First-principles data

Ge₄SeSn₃Te₆ in R3m, P_Se, 1 of 4 replaced by DFT-r2SCAN → a-axis lattice constant 4.239 Å, lattice constant c 78.82 Å, ⟨d⟩ from the doped site to its 6 NNs 2.870 Å, ΔV_atom/V_atom -1.165 %
Al₄AsIn₄P₇ in Pm by DFT-PBEsol → a-axis lattice constant 6.971 Å, cell length b 4.023 Å, lattice constant c 13.37 Å
chalcopyrite zinc tin diphosphide in I4̄2d by DFT-r2SCAN → a-axis lattice constant 5.647 Å, lattice constant c 11.32 Å; vs experimental value: a = 5.651, c = 11.302 Å (chalcopyrite, ordered, X-ray diffraction)
beta-molybdenum diboride by DFT-r2SCAN → a-axis lattice constant 3.014 Å, lattice constant c 20.86 Å; vs experimental value: a = 3.008, c = 20.886 Å (powder, 300 K, X-ray diffraction)
Cs₂SnTe₄Zn in I4̄2m, Pb_Sn, 1 of 4 replaced by DFT-r2SCAN → a-axis lattice constant 9.229 Å, lattice constant c 7.384 Å, ⟨d⟩ from the doped site to its 4 NNs 2.873 Å, ΔV_atom/V_atom 0.340 %
Ag2Al2S3Se in C2, Na substituting for Ag, 1 in 8 by DFT-r2SCAN → a-axis lattice constant 11.87 Å, cell length b 5.793 Å, lattice constant c 5.897 Å, ⟨d⟩ from the doped site to its 4 NNs 2.674 Å, ΔV_atom/V_atom 0.818 %
C₄Ge₃ in Cm, Si_Ge (site 4 of 6), 1 of 18 replaced by DFT-r2SCAN → a-axis lattice constant 14.62 Å, cell length b 2.703 Å, lattice constant c 10.67 Å, d_avg (doped site to nearest atom) 2.015 Å, ΔV_atom/V_atom -0.352 %
rhombohedral BaTiO3 in R3m, Si substituting for Ti, 25% Si by DFT-HSE06 → a-axis lattice constant 5.678 Å, lattice constant c 7.144 Å, ⟨d⟩ from the doped site to its 6 NNs 2.090 Å, ΔV_atom/V_atom 4.816 %
S₆Se₂VW₃ in Imm2, As_S (next to 3 W), 1 of 12 replaced by r2SCAN+D3(BJ) → a-axis lattice constant 3.217 Å, cell length b 24.70 Å, lattice constant c 5.562 Å, ⟨d⟩ from the doped site to its 3 NNs 2.531 Å, ΔV_atom/V_atom 0.310 %
TiSnS2Se2 in Cm, As substituting for S (site 3 of 3), 1 in 12 by DFT-r2SCAN → a-axis lattice constant 13.65 Å, cell length b 7.219 Å, lattice constant c 7.892 Å, ⟨d⟩ from the doped site to its 3 NNs 2.495 Å, ΔV_atom/V_atom 8.358 %
CrK₃O₈ in I4̄2m, Cs_K (12-fold site), 1 of 6 replaced by DFT-r2SCAN → a-axis lattice constant 6.836 Å, lattice constant c 7.617 Å, ⟨d⟩ from the doped site to its 12 NNs 3.072 Å, ΔV_atom/V_atom 5.132 %
CdMgO₄Zn₂ in Amm2, Mn_Zn, 1 of 8 replaced by DFT-r2SCAN → a-axis lattice constant 3.333 Å, cell length b 7.872 Å, lattice constant c 8.269 Å, ⟨d⟩ from the doped site to its 4 NNs 2.043 Å, ΔV_atom/V_atom 0.500 %